Calculated properties

| formula | space group | system | method | remark | top optical phonon [cm-1] | observed |
|---|---|---|---|---|---|---|
| ordered Cd0.4Zn0.6Te | I-4m2, #119 | - | DFT-PBEsol | without LO-TO splitting | 190 | - |
| ZnIn2TiO6 | R3 | -4.5% uniaxial strain along [0001] | DFT (r2SCAN) | without LO-TO splitting | 686 | - |
| SiHF3 | Cmc2_1, #36 | at a pressure of 1.5 GPa | HSE06+D3 | without LO-TO splitting | 2431 | - |
| RbInSe | Cmcm | +2% uniaxial strain along [010] | vdW-DF2 | without LO-TO splitting | 155 | - |
| AuPS2 | Cm | +0.8% uniaxial strain along [001] | rVV10 | without LO-TO splitting | 624 | - |
| PdGeS4 | P2/m, #10 | at a pressure of 2 GPa | r²SCAN+rVV10 | without LO-TO splitting | 366 | - |
| intermetallic RhCo5 | P4/mmm, #123 | at the lattice parameters of RhCu5 | DFT-PBEsol | without LO-TO splitting | 234 | - |
| GaB3P2Sb2 | Cmm2, #35 | - | DFT (r2SCAN) | without LO-TO splitting | 648 | - |
| YZrPSe | R3m, #160 | - | PET-MAD-S 1.6 (machine-learned potential) | without LO-TO splitting | 354 | - |
| intermetallic Fe4Ir | I4/m, #87 | uniaxial strain ∥ [110]: +1% | SevenNet-0 (machine-learned potential) | without LO-TO splitting | 303 | - |
| ordered Si0.5Ge0.5 | P3m1, #156 | +1.5% biaxial strain parallel to (0001) | Tersoff (force field) | without LO-TO splitting | 440 | Si0.5Ge0.5 (diamond-type random alloy, Fd-3m): highest zone-centre phonon 490 cm⁻¹ (film, 300 K, Raman scattering) |
| intermetallic Ta2Mo3 | I4/mmm, #139 | - | DFT-PBEsol | without LO-TO splitting | 264 | - |